Computed values

* the reaction CHCN* → CH* + CN* on Co(0001): rev-vdW-DF2 (remark: this method missed its lab check) barrier height from the adsorbed reactant to the transition state 0.61 eV
* amorphous oxide with a metal composition of In:Ga:Zn = 5:1:6, O atom (bonded to 1 Ga and 2 Zn; 3.14 Å from the defect) at interstitial H (charge -1; as H on metal; nearest metals Zn at 1.7 Å, In at 2.0 Å, In at 2.8 Å, In at 3.0 Å and Zn at 3.1 Å): r²SCAN (remark: such values missed their lab check; a learned potential made the glass; usually not the lowest form at this charge) NQCC C_Q for ¹⁷O 3.99 MHz, ηQ 0.60
* the gas-phase reaction V(SiH3)Cl3 → VCl3 + SiH3: ωB97M(2)//PBE0-D3(BJ) (remark: not checked against measurements) bond dissociation enthalpy, ΔH_298 158.0 kJ mol⁻¹
* methylated amorphous SiO2 (a model of SiOCH), with 2.8 Si-CH3 and 1.4 OH per nm², reaction O-[C6H15Si]* + Ru(EtCp)2 → O-Ru(EtCp)* + [C6H15Si]EtCp (Ru(EtCp)2 = bis(ethylcyclopentadienyl)ruthenium) at a full inhibitor layer of butyl(dimethylamino)dimethylsilane (bound by SiMe2(nBu)(NMe2) + H* → SiC6H15* + C2H7N; 0.7 per nm²), 1.45 nm² cell: ωB97M-V//r2SCAN+rVV10 (remark: not checked against measurements; one patch of a glass that a learned potential made; the slab may have a lower form) energy of the adsorbed products relative to the separated reactants 2.67 eV, overall reaction energy, separated reactants to separated products 3.87 eV
* amorphous InGaZnO4 quenched at 3 K/ps, O atom (bonded to 2 In and 1 Ga; to 2 In, 1 Ga and 1 Zn without the defect; 2.88 Å from the defect) at an O vacancy holding two H (charge +2; as one H on metal and a hydroxyl; the missing O was bonded to 2 In and 1 Ga; nearest metals Ga at 1.9 Å, In at 2.0 Å, In at 2.3 Å, Ga at 3.3 Å and Zn at 3.6 Å): HSE06 on r2SCAN geometries (remark: such values missed their lab check; a learned potential made the glass) NQCC C_Q for ¹⁷O 3.82 MHz
* monoclinic ZrO2 (space group P21/c), Hg-for-Zr substitution, net spin 1 μB at charge -1 and 0 μB at charge -2: DD-r2SCAN (remark: one charge is never the lowest (negative U); such values missed their lab check) E(q = -1, Req of q = -2) − E(q = -1, Req of q = -1) 0.85 eV, Huang–Rhys factor S for relaxation in charge state -1 from the geometry of charge state -2 24, effective vibrational quantum ħΩ at charge -1 along the generalized coordinate Q between charge states -1 and -2 28 meV, E(q = -2, Req of q = -1) − E(q = -2, Req of q = -2) 0.98 eV, Huang–Rhys factor S for relaxation in charge state -2 from the geometry of charge state -1 27, effective vibrational quantum ħΩ at charge -2 along the generalized coordinate Q between charge states -1 and -2 29 meV
* IrSi(111) (space group Pnma), outer planes as cut: Ir/Si2/Ir/Si at depths of 0.0/0.1/0.2/0.5 Å, axes: 5.6 × 3.3 × 6.3 Å: r2SCAN+rVV10//rev-vdW-DF2 (remark: not checked against measurements) E_surf 2.6 J m⁻²
* AlMe2Cl adsorbed on bare β-Mo2N(001), coverage 0.69 per nm², intact: vdW-DF2 (remark: the same calculation in r2SCAN+rVV10 missed its lab check; counts from the monomer, though the vapour can be largely dimers; the surface is metastable, as it has a lower form) adsorption energy, defined as E(adsorbate/surface) − E(surface) − E(free adsorbate) -1.47 eV
* gaseous Ge(OH)(OtBu), name: (tert-butoxo)(hydroxo)germanium: ωB97X-D3(BJ) shortest centre–ligand Ge–O bond distance 1.779 Å, maximum centre-to-ligand Ge–O distance 1.793 Å, angle between two Ge–O bonds 94 degrees
* brookite TiO2 with 4 Ga for Ti and 2 O vacancies in 8 formula units, lowest arrangement found, stress-free: PBEsol (remark: the same calculation in r2SCAN+rVV10 missed its lab check; the rutile cell is probably only metastable; these methods wrongly put other TiO2 phases below rutile; the brookite cell's phonons weren't tested) total energy referenced to the rutile polymorph -133.3 meV per formula unit
* monoclinic HfO2 (space group P21/c), interstitial Li, net spin 0 μB at charge +1 and 1 μB at charge 0: HSE06 (remark: one charge is never the lowest (negative U); the host also self-traps holes; such energies were too low in their lab check) Eem^vert (h⁺ capture, initial q = 0) 4.44 eV
* aqueous cleavage of the Si-O bond of Si(OH)-O at a corner of the cage Si4O6, whose other corners bear H (a cluster model of SiO2) by F⁻, 3 further explicit waters, etchant at 1 mol/L, associative path: ωB97M-V/SMD//B3LYP-D4 (remark: this method missed its lab check) Gibbs free energy barrier at 25 °C (largest rise from the reactants or any preceding minimum) 31.3 kJ mol⁻¹, log10(k_Eyring/s⁻¹) per bond at 25 °C with 1 mol/L etchant 7.3, Eyring log(k2/M⁻¹ s⁻¹) per bond at 25 °C and infinite dilution 7.3
* an O vacancy near the interface of SiO2 on the polar faces of 4H-SiC, 0.9 Å into the amorphous SiO2 from interface 1, the Si face, (0001), of 4H-SiC against SiO2, total charge +1, reaction: Si-H-Si → Si-Si + H on a nearby anion: r²SCAN (remark: one path at one site in one model; not checked against measurements) forward activation energy 2.41 eV
* otherwise H-terminated 4H-SiC(000-1), reaction C2H2(g) → C2H2* (addition to dangling bonds; one C atom bonds to each site) at two neighbouring top atoms (bare C and bare C), 0.98 nm² cell: r2SCAN+rVV10 d(C–C) in the product, shorter of two new bonds 1.52 Å, length of the longer of the two new C–C bonds in the product 1.53 Å
* NaCl-type AlN with zinc substituting for 2.08% of the cations and oxygen for 2.08% of the anions, stress-free, one quasi-random Al47ZnN47O cell: PBEsol (remark: not checked against measurements) a-axis lattice constant 4.051 Å
* H-passivated GaN(0001), except at the reaction site, reaction NH3(g) + CH3* → NH2* + CH4(g) (exchange with a surface group; the molecule's H atom bonds to the surface group's C atom, and the rest of the molecule stays on the surface) at a surface Ga atom, H on three top atoms in four, a neighbouring Ga bears H, 1.05 nm² cell: transition-state theory on RPBE//r2SCAN+rVV10 (remark: not checked against measurements) log10(rate/s⁻¹) per free site from the gas at 1 Torr, 700 °C -0.1, log10(rate/s⁻¹) per free site from the gas at 1 Torr, 900 °C 0.3, log10(rate/s⁻¹) per free site from the gas at 1 Torr, 1100 °C 0.6, log10[k(700 °C)/s⁻¹], starting from the adsorbed state 6.0, log10[k(900 °C)/s⁻¹], starting from the adsorbed state 7.2, log10[k(1100 °C)/s⁻¹], starting from the adsorbed state 8.1
* ScAuAl (space group P-62c): r²SCAN cell parameter a 7.210 Å, c 7.352 Å; vs observed: a = 7.229, c = 7.242 Å (single crystal, 295 K, single-crystal X-ray diffraction)
* LaIrIn5 (space group P4/mmm), r2SCAN structure: PBEsol + Boltzmann transport with a constant mean free path (remark: the same calculation in r2SCAN missed its lab check) apparent carrier concentration from the magnitude of the mean Hall coefficient at 295 K 7.82 ×10²² cm⁻³, Hall mobility per nm of mean free path at 295 K 0.454 cm²/Vs
* Mo(CO)6 on clean monoclinic WO3(001), coverage 0.92 per nm², intact: ωB97M-V//r2SCAN+rVV10 (remark: not checked against measurements) adsorption energy, defined as E(adsorbate/surface) − E(surface) − E(free adsorbate) -0.89 eV
* the reaction SiBr2CH3* → SiBrCH3* + Br* on W(110): harmonic transition-state theory on RPBE//rev-vdW-DF2 (remark: further bonds break past the saddle) log₁₀ of the forward rate constant kf (s⁻¹) at 200 °C -7.2, log₁₀ of the forward rate constant kf (s⁻¹) at 300 °C -3.6, log₁₀ of the forward rate constant kf (s⁻¹) at 400 °C -1.0
* short-circuited WN(0001)/ZrO2(111)/WN(0001) capacitor with a polar Pca2_1 film and W-terminated electrodes, 6 cation planes thick, NiAs-type WN strained to fit the film, abrupt single-domain model, polarization counted from cubic fluorite, at the interface that the polarization points away from: r2SCAN+rVV10 (remark: not checked against measurements) distance between the film's outermost cation plane and the first electrode plane 2.86 Å, intralayer buckling of the electrode's 1st layer 0.24 Å, QTAIM charge per unit area on the closer half of the electrode 2.45 e/nm², mean QTAIM charge of the outermost O atoms in the film -1.28 e, largest outward offset of the film's O from its terminal cation layer 1.24 Å
* clean Ru(0001) surface, reaction CoCp(CO)2 → Co(C5H5)(CO)* + CO* (CoCp(CO)2 = dicarbonyl(cyclopentadienyl)cobalt) at a full inhibitor layer of acetylacetone (enol) (bound by Hacac → C5H7O2* + ½ H2; 2.5 per nm²), less one molecule per cell,, 1.57 nm² cell: rev-vdW-DF2//r2SCAN+rVV10 (remark: not checked against measurements; from a constrained structure, not a true saddle) ΔE‡ relative to the separated reactants -2.09 eV
* 1,3-dimethylimidazol-2-ylidene adsorbed on amorphous Si2N2O with 1.7 NH2, 3.4 OH and 3.4 NH per nm², coverage 0.85 per nm², intact: RPBE-D3//r2SCAN+rVV10 (remark: not checked against measurements; one small patch, and a learned potential made the glass; the surface is metastable, as it has a lower form) adsorption energy, defined as E(adsorbate/surface) − E(surface) − E(free adsorbate) -1.04 eV
* TiN (space group Fm-3m), random distribution of H on the N sublattice, 2.9 per 100 lattice sites, or 6% of the N sites: LDA on PBEsol geometries electronic density of states at the Fermi energy, N(EF) 0.40 states/(eV atom)